DD-r2SCANH with spin-orbit coupling run on GeS2 (P42/nmc) finished: calculated band gap = 2.9 eV [experiment: GeS2 (phase not stated): band gap 3.4 eV]
r2SCAN+U run on tetragonal F6Mn2Na (P42nm) finished: calculated band gap = 1.2 eV
r2SCAN+D4 run on monoclinic (C4H8S2)(C2I2) (C2/m) finished: calculated band gap = 3.7 eV
HSE06 run on LiAl(PO4)F (P-1) finished: calculated band gap = 8.1 eV
r2SCAN0 run on orthorhombic CaF6Sr2 (Immm) finished: calculated band gap = 10.3 eV
HSE06+D3 run on monoclinic Hg3Se4Tl2 (C2/c) finished: calculated band gap = 1.6 eV [experiment: optical gap 1.57 eV (at an unstated temperature)]
HSE06 run on monoclinic CdLa2O6Pt (P21/c) finished: calculated band gap = 3.3 eV
HSE06 run on tetragonal CuNaS (P4/nmm) finished: calculated band gap = 1.6 eV
GW (G₀W₀@r2SCAN) run on orthorhombic LiBF4 (lithium tetrafluoroborate) (Cmcm) finished: calculated band gap = 14.6 eV
r2SCAN run on monoclinic BiSbSr (P21/m) finished: calculated band gap = 0.0 eV
GW (G₀W₀@r2SCAN) run on orthorhombic BaCsF3 (Cmcm) finished: calculated band gap = 9.7 eV
HSE06 run on rhombohedral RbPF6 (rubidium hexafluorophosphate) (R-3) finished: calculated band gap = 10.2 eV
r2SCAN run on hafnon (hafnium silicate) finished: calculated band gap = 6.0 eV [experiment: HfSiO4 (amorphous): band gap 6.0 eV]
r2SCAN run on hexagonal KORb (P-62m) finished: calculated band gap = 2.6 eV
GW (G₀W₀@r2SCAN) run on Cs2NaP (P63/mmc) finished: calculated band gap = 1.2 eV
r2SCAN+U run on CrZrF6 (I4/mmm) finished: calculated band gap = 2.0 eV
PBE run on tetragonal CsLi5Se3 (P4/nmm) finished: calculated band gap = 2.4 eV
r2SCAN+rVV10 run on tetragonal AlCuSe4Zn2 (P-42c) finished: calculated band gap = 1.4 eV
HSE06 run on tetragonal As2Fe2Li (P4mm) finished: calculated band gap = 0.0 eV
HSE06 run on inverse perovskite lithium barium fluoride finished: calculated band gap = 8.7 eV [experiment: band gap 9.8 eV]
HSE06 run on orthorhombic NaRb2S4Ta (Fddd) finished: calculated band gap = 3.8 eV
PBE run on rhombohedral B2Hf3N2 (R-3m) finished: calculated band gap = 0.0 eV
r2SCAN+rVV10 run on tetragonal Bi2La2O12Th3 (I4/mmm), spin polarisation off finished: calculated band gap = 0.2 eV
HSE06 run on cubic V2O5 (vanadium pentoxide) (I213) finished: calculated band gap = 4.6 eV [experiment: V2O5 (Pmmn): band gap 2.06 eV (powder, diffuse reflectance)]
HSE06 run on orthorhombic BaLu2O4 (Cmcm) finished: calculated band gap = 4.4 eV
HSE06 run on monoclinic BNbO6Te (Pc) finished: calculated band gap = 4.5 eV
HSE06 run on Ac3AgHfS7 (P63) finished: calculated band gap = 3.2 eV
HSE06 run on cubic Br6Cs2Po (Fm-3m) finished: calculated band gap = 3.2 eV
HSE06 run on BaSi6N8 (Imm2) finished: calculated band gap = 4.5 eV
r2SCAN run on tetragonal Au4Mg5Sc (P4/m) finished: calculated band gap = 0.0 eV
HSE06 run on tetragonal ordered Mg0.5Zn0.5CuAs (P4mm) finished: calculated band gap = 0.0 eV
HSE06 run on BaSO4 (F-43m) finished: calculated band gap = 6.1 eV